DFT results

Calculations on CuSnS3 [No. 148] (uniaxial [0001] strain of -2.25%, laterally clamped) with rSCAN yield a calculated band gap of 0.00 eV.
With DD-r2SCANH, we obtain for KNaLi2S2 [P4mm] a calculated band gap of 4.78 eV.
With DD-r2SCANH, we obtain for GaAlSeS [P3m1] (-3% biaxial strain in the (0001) plane, other dimensions held) a calculated band gap of 2.35 eV.
With HSE, we obtain for Sn2GeSi [No. 160] (biaxial ε∥ = -3%, (0001) plane) a calculated band gap of 0.50 eV.
Calculations on TaW3N4 [No. 38] with HSE yield a calculated band gap of 0.00 eV.
With GW (G0W0 from PBE), we obtain for MgCd2S2Te [No. 156] (P = 3 GPa) a calculated band gap of 0.80 eV.
With HSE, we obtain for MgAg2GeS4 [No. 82] a calculated band gap of 2.46 eV.
Calculations on Zn2SSe [P3m1] (+0.75% uniaxial strain along [0001]) with HSE yield a calculated band gap of 2.63 eV.
With LDA, we obtain for MnZn3Te4 [No. 111] (biaxial ε∥ = +0.8%, (110) plane) a calculated band gap of 1.07 eV.
Calculations on SrLiN [No. 107] with WC yield a calculated band gap of 0.97 eV.
With v2-sregTM, we obtain for Cd3HgSeTe3 [No. 160] a calculated band gap of 0.35 eV.
Calculations on CaBi2 [No. 11] (at the lattice parameters of CaSb2) with LDA yield a calculated band gap of 0.00 eV. Experiment gives unstrained CaBi2 (Cmcm) a band gap of 0 eV (a metal, no gap).
With LAK, we obtain for ZrIrZnIn [No. 216] (under uniaxial strain of -1% in the [110] direction) (remark: doubtful: so small a gap may close between the k-points) a calculated band gap of 0.03 eV.
Calculations on tetragonal strontium acetylide [No. 139] (biaxial ε∥ = -1.5%, (001) plane) with HSE yield a calculated band gap of 2.87 eV.
With HSE06+D3(BJ), we obtain for TiSnPtS6 [No. 146] (biaxial ε∥ = -1.2%, (0001) plane) a calculated band gap of 1.39 eV.
With LDA, we obtain for Cs2NaRhI4Br2 [No. 12] a calculated band gap of 1.15 eV.
Calculations on Ta3WCo2 [No. 42] (+1.5% equibiaxial strain in (001), other strain components zero) with HSE yield a calculated band gap of 0.00 eV.
With LDA, we obtain for CaScCu2Ga2 [P-3m1] a calculated band gap of 0.00 eV.
Calculations on B20 RuGe [No. 198] (under uniaxial strain of -1% in the [111] direction) with GW (G0W0 from HSE06) (remark: doubtful) yield a calculated band gap of 0.51 eV. Measurements on unstrained RuGe (B20 cubic, P213) find a band gap of 0.15 eV (ceramic, electrical resistivity).
With DD-r2SCANH, we obtain for LiCuSe [No. 216] (at the lattice parameters of LiCuS) a calculated band gap of 2.22 eV.
Calculations on Al8P4As3Sb [No. 156] (under uniaxial strain of -1.5% in the [11-20] direction) with r2SCANh yield a calculated band gap of 0.91 eV.
With HSE, we obtain for RhPt2Al4 [No. 166] a calculated band gap of 0.00 eV.
Calculations on 2H-molybdenum(IV) telluride (biaxial ε∥ = -1%, (0001) plane) with HSE yield a calculated band gap of 1.21 eV. Experiment gives unstrained MoTe2 (2H, P63/mmc) a band gap of 1.0 eV.
With GGA-PBEsol, we obtain for SrAu2SiS3Se [No. 1] a calculated band gap of 0.75 eV.